DFT results

In2O3 (space group Pbcn), -1.5% biaxial strain in the (100) plane, other dimensions held / PBE / calculated smallest direct gap 0.983 eV [experimental value: unstrained In2O3 (cubic, Ia-3): band gap = 2.8 eV (direct)]
HfPbO4 (space group P-4m2), at 5 GPa / GLLB-SC / calculated smallest direct gap 2.083 eV
rhombohedral ordered Sn0.5Ge0.5Se0.5Te0.5 (space group #160), +3% uniaxial deformation along [0001], cell otherwise fixed / vdW-DF-cx / calculated smallest direct gap 0.353 eV
rock-salt silver chloride (space group #225), in the unit cell of NaCl / LDA / calculated smallest direct gap 3.076 eV [experimental value: unstrained AgCl (Fm-3m): smallest direct gap = 5.15 eV]
ScNbO4 (space group Cmmm), +2.4% biaxial strain in the (010) plane / PBEsol / calculated smallest direct gap 2.050 eV [experimental value: unstrained ScNbO4 (monoclinic wolframite-type, P2/c): band gap = 4.8 eV (powder, UV-vis diffuse reflectance)]
hexagonal ordered W0.25Mo0.75S2 (space group #187) / HSE06 / calculated smallest direct gap 1.956 eV
rock-salt cadmium sulfide (space group #225) / HSE06 / calculated smallest direct gap 2.421 eV [experimental value: CdS (greenockite, P63mc): band gap = 2.4 eV]
cubic ordered Mg0.5Zn0.5In2O4 (space group #216) / HSE06@PBE / calculated smallest direct gap 2.973 eV
Sc2O3 (space group Ia-3), on the lattice of Lu2O3 / PBE0 / calculated smallest direct gap 6.263 eV [experimental value: unstrained Sc2O3 (Ia-3): band gap = 6.3 eV]
w-aluminum nitride, ε_[11-20] = -1.6%, uniaxial / HSE06@PBE / calculated smallest direct gap 5.660 eV [experimental value: unstrained AlN (wurtzite, P63mc): band gap = 6.2 eV (300 K, direct)]
orthorhombic SiO2 (silica) (space group #46) / HSE06@PBE / calculated smallest direct gap 7.693 eV [experimental value: SiO2 (P42/mnm): optical gap = 8.75 eV (single crystal, 290 K, optical absorption threshold)]
monoclinic LaPb2TaO6 (space group #12), under biaxial strain of +3% in the (001) plane / HSE06@PBE / calculated smallest direct gap 3.001 eV